Within rVV10, trigonal ordered MoSSe0.25Te0.75 (P3m1, no. 156) is found to have a near-Fermi-level density of states (DOS, window half-width ≈ 0.4 eV) of 0.086 states/eV per atom.

CaGaGe (P63/mmc) was studied in PBEsol, where its lattice constant a equals 4.221 Å and its c-axis lattice parameter equals 16.86 Å. Experiment gives it a = 4.225, c = 17.315 Å (diffraction).

Within PBEsol, the (100) surface of orthorhombic Al2Ba3Si2 (Immm, no. 71) (6.4 Å slab) is found to have a near-Fermi-level density of states (DOS, window half-width ≈ 0.2 eV) of 0.634 states/eV per atom.

monoclinic Ir2Mn2LaAs12 (C2/m, no. 12) was studied in r2SCAN, where its near-Fermi-level density of states (DOS, window half-width ≈ 0.4 eV) equals 0.231 states/eV per atom, its spin polarization near EF equals -88.07 % and its maximum site-projected spin moment equals 1.098 μB.